Computed values

With PBEsol, we obtain for Ag2CdGeSe3Te (space group Cm) (-0.8% biaxial strain in the (010) plane) (remark: without LO-TO splitting) a highest zone-center phonon of 257 cm-1.
Calculations on GaAl₅N₃As₃ (space group P3m1) with PET-OMat-S (machine-learned potential) (remark: without LO-TO splitting) yield a highest zone-center phonon of 695 cm-1.
Calculations on RbAg3Te2 (space group P-3m1) (+1.6% biaxial strain in the (0001) plane, other dimensions held) with r2SCAN (remark: without LO-TO splitting) yield a highest zone-center phonon of 219 cm-1.
With PBEsol, we obtain for hexagonal InGaO3 (space group P63/mmc) (remark: without LO-TO splitting) a highest zone-center phonon of 648 cm-1.
With MACE-MPA-0 (machine-learned potential), we obtain for Mo₃Ag (space group Immm) (remark: without LO-TO splitting) a highest zone-center phonon of 185 cm-1.
Calculations on A15 Ta₃Au (uniaxial [001] strain of -0.5%) with HSE06 (remark: without LO-TO splitting) yield a highest zone-center phonon of 253 cm-1.
With PBEsol, we obtain for CrPt₂Pd (space group P4/mmm) (remark: without LO-TO splitting) a highest zone-center phonon of 226 cm-1.
Calculations on TiSnS₂Se₂ (space group Pm) (at a pressure of 6 GPa) with rVV10 (remark: without LO-TO splitting) yield a highest zone-center phonon of 326 cm-1.
Calculations on Cu3Au-type Pt₃Mg with HSE06 (remark: without LO-TO splitting) yield a highest zone-center phonon of 277 cm-1.
With PBEsol, we obtain for Ca₂SbBr (space group R3̄m) (remark: without LO-TO splitting) a highest zone-center phonon of 206 cm-1.
Calculations on Mo₄Se₅STe₂ (space group P1) with rVV10 (remark: without LO-TO splitting) yield a highest zone-center phonon of 356 cm-1.
Calculations on HgCd₄Se₄Te (space group Imm2) (in the HgZn₄Se₄Te lattice) with PET-OMAD-S (machine-learned potential) (remark: without LO-TO splitting) yield a highest zone-center phonon of 251 cm-1.
Calculations on α-Si₃N₄ with r2SCAN (remark: without LO-TO splitting) yield a highest zone-center phonon of 1037 cm-1. Measurements on it find a highest zone-centre phonon of 1034 cm⁻¹ (powder, Raman spectroscopy at room temperature).
Calculations on SrTiN₂ (space group P4/nmm) with PBEsol (remark: without LO-TO splitting) yield a highest zone-center phonon of 811 cm-1.
Calculations on Mg₆TiO₈ (space group Fm3̄m) with r2SCAN (remark: without LO-TO splitting) yield a highest zone-center phonon of 671 cm-1.
Calculations on BeCu₂SiTe₄ (space group I4̄) with r2SCAN (remark: without LO-TO splitting) yield a highest zone-center phonon of 438 cm-1.
Calculations on NiSi2 (space group Fm-3m) (-2.25% biaxial strain in the (110) plane) with HSE06 (remark: without LO-TO splitting) yield a highest zone-center phonon of 373 cm-1.
With PBEsol, we obtain for CaZrN₂ (space group R3̄m) (remark: without LO-TO splitting) a highest zone-center phonon of 604 cm-1.
With rVV10, we obtain for Ge₄S₂Se₅Te (space group P3m1) (remark: without LO-TO splitting) a highest zone-center phonon of 321 cm-1.
Calculations on NbTiGe (space group I4/mmm) with SevenNet-l3i5 (machine-learned potential) (remark: without LO-TO splitting) yield a highest zone-center phonon of 286 cm-1.
Calculations on CaTiF₆ (space group Fm3̄m) with r2SCAN (remark: without LO-TO splitting) yield a highest zone-center phonon of 655 cm-1.
Calculations on LiSrZnF₆ (space group P312) (under biaxial strain of +1.5% in the (0001) plane, other dimensions fixed) with r2SCAN (remark: without LO-TO splitting) yield a highest zone-center phonon of 454 cm-1.
With PBEsol, we obtain for BaZnBiF (space group P4/nmm) (remark: without LO-TO splitting) a highest zone-center phonon of 220 cm-1.
With HSE06, we obtain for NbPd2Al (space group P4/mmm) (at 4 GPa) (remark: without LO-TO splitting) a highest zone-center phonon of 320 cm-1.